Computed values

1. Mn2SbCd in No. 187: PBE heat of formation 0.3 eV atom⁻¹
2. V2CGe MAX phase: rVV10 (remark: doubtful: it includes the strain energy of another functional's geometry) heat of formation -0.4 eV atom⁻¹
3. SnHg2NiLi4 in No. 160: PBEsol heat of formation -0.4 eV atom⁻¹
4. ordered Hf0.5Zr0.5Si0.5Ge0.5 in No. 6: PBEsol heat of formation -0.9 eV atom⁻¹
5. SbO2 in P42/mnm: PBEsol (remark: doubtful) heat of formation -1.2 eV atom⁻¹; vs observed: Sb2O4 (phase not stated): formation enthalpy -213 kcal/mol (298 K)
6. GeSc2S4 in No. 119: PBE heat of formation -1.3 eV atom⁻¹
7. KV3O8 in P21/m: PBE+U heat of formation -2.4 eV atom⁻¹
8. Co6Ca2BaO12 in No. 174: PBE+U heat of formation -1.8 eV atom⁻¹
9. ZnIn2O4 in No. 160: PBE heat of formation -1.5 eV atom⁻¹
10. GeTeO4 in No. 65: MACE-MPA-0+D3(BJ) (machine-learned potential) heat of formation -1.4 eV atom⁻¹
11. Al2GaIn3N6 in No. 156, P3m1 order with 0% unlike pairs: PET-OMat-S (machine-learned potential) heat of formation -0.5 eV atom⁻¹
12. WMoS4 in P-3m1: PBE+D3(BJ) heat of formation -1.0 eV atom⁻¹
13. Ni3Fe13 in No. 123: PBEsol heat of formation 0.0 eV atom⁻¹
14. ReSSe in No. 164: rSCAN (remark: doubtful: it includes the strain energy of another functional's geometry) heat of formation -0.2 eV atom⁻¹
15. AgLi3Cl4 in No. 166: SevenNet-l3i5+D3(BJ) (machine-learned potential) heat of formation -1.6 eV atom⁻¹
16. CoCu2SiTe4 in No. 121: PBEsol (remark: not the ground state; doubtful: it includes the strain energy of another functional's geometry) heat of formation 0.1 eV atom⁻¹
17. antiperovskite ZnFe3N: MACE-MPA-0 (machine-learned potential) heat of formation -0.1 eV atom⁻¹
18. ordered Ge0.5Si0.5SSe in No. 1, P1 order with 58% unlike pairs: r²SCAN heat of formation -0.5 eV atom⁻¹
19. Fe5Li2Na6O10 in No. 8: PBE+U heat of formation -1.6 eV atom⁻¹
20. Pb2SbTaO6 in Amm2: r²SCAN (remark: doubtful: it includes the strain energy of another functional's geometry) heat of formation -1.9 eV atom⁻¹
21. ordered HgSnS0.5Te1.5 in No. 47: PET-MAD-S 1.6 (machine-learned potential) heat of formation -0.2 eV atom⁻¹
22. Sn3As4 in P63/m: r²SCAN heat of formation 0.1 eV atom⁻¹
23. Ag4TeO5 in P-1: SevenNet-l3i5 (machine-learned potential) heat of formation -0.4 eV atom⁻¹
24. ordered WS1.5Se0.5 in No. 164: optB86b-vdW (remark: doubtful: it includes the strain energy of another functional's geometry) heat of formation -0.9 eV atom⁻¹
25. iron platinum in No. 166: PET-OMat-S (machine-learned potential) heat of formation -0.1 eV atom⁻¹; vs observed: FePt (P4/mmm): formation enthalpy -45.9 kJ/mol (give or take 0.02)
26. TaLaMg2N4 in No. 119: PBE (remark: doubtful: it includes the strain energy of another functional's geometry) heat of formation -1.2 eV atom⁻¹
27. SnHgSeTe in No. 187: PET-MAD-S 1.6 (machine-learned potential) (remark: doubtful: it includes the strain energy of another functional's geometry) heat of formation -0.1 eV atom⁻¹
28. BiCd3PAs2 in No. 187: PBE heat of formation 0.1 eV atom⁻¹
29. CdCrSTe in No. 156: SevenNet-l3i5 (machine-learned potential) (remark: doubtful: it relaxed to a cell whose proportions differ from the given one's by over 8%) heat of formation -0.3 eV atom⁻¹
30. Th2AlH4 in I4/mcm: r2SCAN+SOC heat of formation -0.5 eV atom⁻¹
31. ordered Sn0.5Ge0.25Si0.25 in No. 6: MACE-MPA-0 (machine-learned potential) heat of formation 0.1 eV atom⁻¹
32. CoPtFe6 in No. 123: PET-OMat-S (machine-learned potential) heat of formation -0.1 eV atom⁻¹